Calculated properties

[HSE06@PBE] Pb2SeTe (space group R-3m, no. 166): calculated band gap = 0.94 eV [expt.: PbSe0.5Te0.5 (alloy, Fm-3m): band gap 0.3 eV (300 K, optical gap)]
[HSE06@PBE] ZrSiC2 (space group P6_3mc, no. 186), (11-20) surface, 8.4 Å film: calculated band gap = 0.83 eV
[PBEsol] B20 NiSi (space group P213), (110) surface, 9.5 Å film: calculated band gap = 0.00 eV [expt.: bulk NiSi (Pnma): band gap 0 eV (metallic, no gap)]
[rev-vdW-DF2] LaRuSi3 (space group I4mm, no. 107): calculated band gap = 0.00 eV [expt.: band gap 0 eV (a metal, no gap)]
[PBE+D3] KF (space group Fm-3m), (001) surface, 15.9 Å film: calculated band gap = 5.28 eV [expt.: bulk KF (Fm-3m): band gap 10.9 eV]
[HSE06@PBE] SnGe2N4 (space group P2_1/m, no. 11): calculated band gap = 2.53 eV
[HSE06] Bi2Sb2SeTe5 (space group C2/m), sheet, 1 layer: calculated band gap = 1.07 eV
[PBEsol] RhPt (space group P4/mmm, no. 123), (110) surface, 3.8 Å film: calculated band gap = 0.00 eV
[PBE] CoPtNi (space group P4/nmm, no. 129), (100) surface, 3.9 Å film: calculated band gap = 0.00 eV
[PBEsol] SrCaZrTiO6 (space group I-4, no. 82): calculated band gap = 2.76 eV
[PBEsol] GeSi3C3Sn (space group Pmm2): calculated band gap = 0.00 eV
[HSE06] Sc3AlN4 (space group R-3m, no. 166): calculated band gap = 1.25 eV
[HSE06@PBE] BiSbI6 (space group P312), sheet, 3 layers: calculated band gap = 2.63 eV
[RPBE] TaV (space group P2_1/m, no. 11), (100) surface, 8.3 Å film: calculated band gap = 0.00 eV
[HSE06@PBE] 3C-AlN, (110) surface, 10.9 Å film: calculated band gap = 3.79 eV [expt.: bulk AlN (zinc blende, F-43m): band gap 5.34 eV (indirect)]
[PBE] InGaAlAs3 (space group P3m1, no. 156), (11-20) surface, 4.2 Å film: calculated band gap = 1.71 eV
[PBEsol] SrInAl2Sb (space group P3m1, no. 156), (11-20) surface, 4.5 Å film: calculated band gap = 0.54 eV
[r²SCAN] cubic SrF2 (space group Fm-3m), (110) surface, 10.4 Å film: calculated band gap = 6.29 eV
[r²SCAN] GeSb2Se4 (space group R3m, no. 160): calculated band gap = 0.40 eV
[PBE] ZnSnI4Br2, two-dimensional structure: calculated band gap = 1.23 eV
[HSE06@PBE] HfSSe (space group P3m1), sheet, 5 layers: calculated band gap = 1.38 eV
[MS2] scotlandite (PbSO3), (010) surface, 8.0 Å film: calculated band gap = 2.71 eV
[HSE06@PBE] Na3SbS4 (space group I-43m, no. 217), (001) surface, 17.8 Å film: calculated band gap = 3.10 eV
[rVV10] SnGe3I8 (space group R-3m, no. 166), two-dimensional structure, 1 layer: calculated band gap = 1.84 eV